{"compound": "AgHg2GaS4", "space_group": "I-4, #82", "system": "no spin", "method": "r2SCAN+rVV10", "calculated density [g/cm^3]": 6.29, "cohesion energy [eV/atom]": 2.90}
{"compound": "Ba3Sn4Bi", "space_group": "Cmcm", "method": "r2SCAN+rVV10", "formation enthalpy [eV/atom]": -0.8}
{"compound": "Sc3InS", "space_group": "Pnma, #62", "method": "r²SCAN", "mean atomic volume [Å³/atom]": 21}
{"compound": "Hf14ZrTcO32", "space_group": "P1, #1", "method": "r²SCAN", "calculated density [g/cm^3]": 9.60, "energy relative to competing phases [meV/atom]": 17, "cohesion energy [eV/atom]": 7.65}
{"compound": "LaWBO6", "space_group": "P21, #4", "method": "r²SCAN", "elastic shear modulus [GPa]": 40, "modulus of elasticity [GPa]": 106}
{"compound": "Hf2Cr2C3", "space_group": "C2/m, #12", "method": "r²SCAN", "mean atomic volume [Å³/atom]": 12}
{"compound": "zinc-blende GaAs", "space_group": "F-43m, #216", "expt.": "volume 22.59 Å³/atom (diffraction)", "method": "r²SCAN", "mean atomic volume [Å³/atom]": 23}
{"compound": "CdAl2Se4", "space_group": "Fd-3m", "method": "r²SCAN", "elastic shear modulus [GPa]": 29, "modulus of elasticity [GPa]": 76}